Computed values

## HfSi/Cd$_{2}$SeTe(110) Schottky contact
r²SCAN with HSE06 band edges results
remark: this method failed a lab check: a barrier's change between two contacts on one III–V crystal; this method failed a lab check: a barrier's change between two nitrides or other such compounds on Si or Ge
electron barrier: -0.271 eV
hole barrier: 1.37 eV

## Pnma Nb$_{2}$C(100) grown on I4/m Ba$_{2}$CaWO$_{6}$(101)
r²SCAN+rVV10 results
remark: this method failed a lab check: work of separation
work of separation: 2.15 J/m²

## single-layer GeS on a Pt(110) electrode
r²SCAN+rVV10 results
remark: the sheet didn't stay whole
unrelaxed work of separation: 3.71 J/m²
spacing: 1.47 Å
work function of the contact: 5.43 eV
change of vacuum level on adding the sheet: -1.12 eV

## Fd-3m CoCr2O4(111) on P63/mmc MoTe2(0001)
r²SCAN+rVV10 results
work of separation: 0.370 J/m²
shortest distance across: 2.72 Å
interface dipole: 0.525 eV

## Fd-3m LaRh2(110) on P-4m2 InGaSb2(100) [zincblende (110)], fit 2
r²SCAN+rVV10 results
remark: this method failed a lab check: work of separation
work of separation: 2.27 J/m²

## Rh(111) on TiN(110) (rock salt structure)
r²SCAN+rVV10 results
work of separation: 4.17 J/m²
work of adhesion (at most twice the metal's surface energy): 4.17 J/m²
contact angle: 55.8 degrees
spacing: 2.03 Å

## Cmcm Ca3VN3(001) on F-43m AlAs(110)
r²SCAN+rVV10 results
work of separation: 1.50 J/m²
shortest distance across: 1.90 Å
interface dipole: -1.58 eV

## Fm-3m MgO(100) on Pm-3m Ca3SnO(100)
r²SCAN+rVV10 with HSE06 band edges results
valence offset (film less substrate): -5.08 eV
conduction offset (film less substrate): 1.37 eV

## Pmc2$_{1}$ AlGaN$_{2}$(100) [wurtzite (11-20)] grown on R3m MoS$_{2}$(0001)
r²SCAN+rVV10 results
work of separation: 0.382 J/m²
shortest distance across: 2.83 Å
interface dipole: 0.145 eV

## Fm-3m Ca(110) on F-43m YPtSb(110)
r²SCAN+rVV10 with HSE06 band edges results
remark: this method failed a lab check: a barrier's change between two metals on one substrate
electron barrier: 0.642 eV
hole barrier: 0.000865 eV

## Fm-3m Cu(100) grown on Pm-3n Nb$_{3}$Pt(110), lattice match 4
r²SCAN+rVV10 results
work of separation: 3.97 J/m²
shortest distance across: 2.62 Å
contact potential: 0.545 eV

## CdBaSbF (space group P4/nmm, No. 129)
r²SCAN+rVV10 results
volume: 25.5 Å³/atom
measured: volume 25.53 Å³/atom (200 K, diffraction)

## I4/mcm Zr$_{2}$Si(101) grown on P6$_{3}$mc AlN(10-10)
r²SCAN+rVV10 results
remark: this method failed a lab check: work of separation
work of separation: 2.24 J/m²

## I4/mmm MoSi2(110) on Fd-3m HfW2(111)
r²SCAN+rVV10 results
work of separation: 5.07 J/m²
shortest distance across: 2.58 Å
contact potential: -0.920 eV

## R-3c NaNO$_{3}$(10-14)/R-3c CaCO$_{3}$(10-14) interface
r²SCAN+rVV10 with HSE06 band edges results
valence offset (film less substrate): -0.776 eV
conduction offset (film less substrate): -2.78 eV

## Pm-3m CoAl(110) grown on P4/mbm Ta$_{3}$B$_{2}$(100), lattice match 2
r²SCAN+rVV10 results
work of separation: 4.26 J/m²
shortest distance across: 1.90 Å
contact potential: 0.337 eV

## ZrSi$_{2}$/BAs(001) Schottky contact
r2SCAN results
interface energy: 0.739 J/m²

## P4/mmm TaRu(101) grown on Fm-3m KF(100), lattice match 2
r²SCAN+rVV10 results
remark: this method failed a lab check: work of separation
work of separation: 0.831 J/m²

## TiZr$_{4}$N$_{5}$ (space group I4/m, No. 87)
r2SCAN results
formation energy: -1.90 eV/atom

## P31c Si$_{3}$N$_{4}$(10-10) grown on Pnma YScO$_{3}$(001)
r²SCAN+rVV10 results
work of separation: 4.31 J/m²
shortest distance across: 1.68 Å
interface dipole: 4.48 eV

## La/Ga$_{2}$AsSb(001) Schottky contact
r²SCAN with HSE06 band edges results
remark: this method failed a lab check: a barrier's change between two contacts on one III–V crystal; this method failed a lab check: a barrier's change between two nitrides or other such compounds on Si or Ge
electron barrier: -0.211 eV
hole barrier: 0.623 eV

## WTeS/MoTeS vdW heterojunction
HSE06 with r²SCAN's spin-orbit shift results
theoretical lower sheet's gap: 1.49 eV
theoretical upper sheet's gap: 1.65 eV

## P2/c YTaO4(001) on P3221 SiO2(10-10)
r²SCAN+rVV10 results
shortest distance across: 1.62 Å

## Os(0001) on CaWO4(112) (scheelite structure)
r²SCAN+rVV10 results
remark: this method failed a lab check: a work of adhesion's change between two substrates
work of separation: 0.900 J/m²
work of adhesion (at most twice the metal's surface energy): 0.905 J/m²
contact angle: 139 degrees

## Im-3m Ta(110) grown on F-43m AlSb(100), lattice match 2
r²SCAN+rVV10 results
remark: this method failed a lab check: work of separation
work of separation: 2.49 J/m²

## Fd-3m SrPd$_{2}$(111) grown on P2$_{1}$/c MoO$_{2}$(100), lattice match 3
r²SCAN+rVV10 results
work of separation: 1.56 J/m²
shortest distance across: 2.45 Å
contact potential: -1.48 eV

## Cmcm TiSi$_{2}$(010) grown on Fddd TiGe$_{2}$(001)
r²SCAN+rVV10 results
work of separation: 3.21 J/m²
shortest distance across: 2.51 Å
contact potential: -0.410 eV

## Pt(001)/lithium niobate-structured LiNbO$_{3}$(11−20) interface
r²SCAN+rVV10 results
remark: this method failed a lab check: a work of adhesion's change between two substrates
work of separation: 1.13 J/m²
work of adhesion (at most twice the metal's surface energy): 1.13 J/m²
contact angle: 123 degrees

## Hg0.125Zn0.8125Mg0.0625Te/AlSb on GaSb(110)
HSE06 + SOC results
hole barrier from the first layer into the second: -0.337 eV
theoretical first layer's gap: 1.62 eV
theoretical second layer's gap: 1.43 eV

## P4/nmm SnO(001) grown on Pnma MoO$_{3}$(100)
r²SCAN+rVV10 results
work of separation: 0.635 J/m²
shortest distance across: 3.08 Å
interface dipole: -2.43 eV

## I41/a CaWO4(001) on R-3 BaSnF6(10-10)
r²SCAN+rVV10 results
work of separation: 0.649 J/m²
shortest distance across: 2.34 Å
interface dipole: -0.118 eV

## Pnnm OsP$_{2}$(101)/Cmcm Sr$_{3}$Sn$_{2}$O$_{7}$(100) interface
r²SCAN+rVV10 with HSE06 band edges results
valence offset (film less substrate): 3.75 eV
conduction offset (film less substrate): 1.00 eV